[GGA-PBE] AlInPAs (space group R3m): volume = 25 Å³ per atom
[r2SCAN+rVV10] orthorhombic Cd2ZnS3 (space group Imm2): formation energy = -0.9 eV per atom
[r²SCAN] orthorhombic AuPb2Sn2 (space group Ccc2): density of states within about 0.2 eV of the Fermi level = 0.491 states/eV per atom
[rigid-ion Morse (force field)] tetragonal BaCu2O2 (space group I41/amd), -4.5% equibiaxial strain in (100): volume = 15 Å³ per atom [experiment: unstrained BaCu2O2 (I41/amd): volume 16.48 Å³/atom (diffraction)]
[r²SCAN] Cd3HgS4 (space group P3m1), -2% uniaxial strain along [11-20]: volume = 26 Å³ per atom
[DFT-LDA] trigonal TaSi5C6 (space group P3m1), under biaxial strain of -2.4% in the (11-20) plane, other dimensions fixed: density of states within about 0.4 eV of the Fermi level = 0.184 states/eV per atom
[PET-OMat-S (machine-learned potential)] Sn3Pb3Si2 (space group Pmm2) (remark: without LO-TO splitting): highest zone-center phonon frequency = 298 cm⁻¹
[PET-OMat-S (machine-learned potential)] rhombohedral ScBi2FeO6 (space group R3), under biaxial strain of +2.25% in the (0001) plane, other dimensions fixed (remark: not the ground state): lowest optical phonon at the zone centre (negative if imaginary) = 68.92 cm⁻¹
[GGA-PBE] tetragonal Ir2ZnB2 (space group I4/mmm), -2.4% equibiaxial strain in (001) (remark: without LO-TO splitting): highest zone-center phonon frequency = 731 cm⁻¹
[GGA-PBE] CsRbCl2 (space group P4/mmm): calculated band gap = 4.9 eV
[PBE+D3(BJ)] trigonal Mo2S3Se (space group P3m1), +3% [1-100] uniaxial strain: energy relative to the unstrained cell = 9.728 meV/atom, uniaxial stress, positive in tension = 5.690 GPa
[PBE+D3(BJ)] hexagonal MoMnP2Br2 (space group P-6m2), with the lattice vectors of MoReP2Br2: mean distance to the nearest neighbour = 2.457 Å, mean distance from the Mn site to its 6 nearest neighbours = 2.267 Å
[GGA-PBE] trigonal Na2SO (space group P31m), +1% equibiaxial strain in (0001): lattice constant a = 7.247 Å, lattice constant c = 4.819 Å, density = 2.137 g/cm³, mean distance to the nearest neighbour = 2.057 Å, shortest distance from Na to its first shell of neighbours = 2.288 Å, longest distance from Na to its first shell of neighbours = 2.506 Å
[GGA-PBEsol] periclase (magnesium oxide), -0.8% equibiaxial strain in (111): energy relative to the unstrained cell = 1.494 meV/atom, mean in-plane stress, positive in tension = -3.227 GPa
[GGA-PBEsol] monoclinic Cs3Bi2 (space group C2/c), uniaxially strained by +1% along [100], zero transverse strain: density of states within about 0.2 eV of the Fermi level = 1.171 states/eV per atom, energy relative to the unstrained cell = 0.142 meV/atom, uniaxial stress, positive in tension = 0.148 GPa
[r2SCANh] tetragonal lithium arsenide (Li3As) (space group I4/mmm), with the lattice vectors of Li3Sb: calculated smallest direct gap = 2.307 eV
[GGA-PBE] orthorhombic CoNiF4 (space group Cmmm), +3.6% equibiaxial strain in (001): longest distance from Ni to its first shell of neighbours = 2.090 Å, strain normal to the (001) plane = -2.930 %
[GGA-PBEsol] orthorhombic CaZn2BiSb (space group Pmmm): lowest optical phonon at the zone centre (negative if imaginary) = -69.46 cm⁻¹
[GGA-PBEsol] trigonal WMo2CrN4 (space group P3m1), uniaxially strained by -4.5% along [0001], zero transverse strain: calculated band gap = 0.0 eV
[MACE-MPA-0 (machine-learned potential)] Ga2AlBSb4 (space group Cm): bulk modulus = 56 GPa
[r²SCAN] rocksalt lead selenide (space group Fm-3m), +0.8% equibiaxial strain in (001) (remark: without LO-TO splitting): highest zone-center phonon frequency = 33 cm⁻¹ [experiment: unstrained PbSe (Fm-3m): zone-centre TO phonon 5.4 meV, or 43.6 cm⁻¹ (far-infrared reflection)]
[MACE-MPA-0 (machine-learned potential)] tetragonal MoCu2Al (space group P4/mmm): elastic constant C44 = 112.8 GPa, Poisson's ratio (Hill average) = 0.357, longitudinal speed of sound in a polycrystal = 5.697 km/s, transverse speed of sound in a polycrystal = 2.690 km/s, elastic Debye temperature = 380.7 K
[rev-vdW-DF2] Al3B3N5Sb (space group P3m1) (remark: doubtful: the cells may differ in a second way, such as a distortion that only some of them made, so their differences needn't come from the stated change): volume = 11 Å³ per atom
[r2SCAN+rVV10+SOC] lead(II) oxide (PbO), sheet, under an in-plane biaxial strain of +0.75%: calculated band gap = 3.1 eV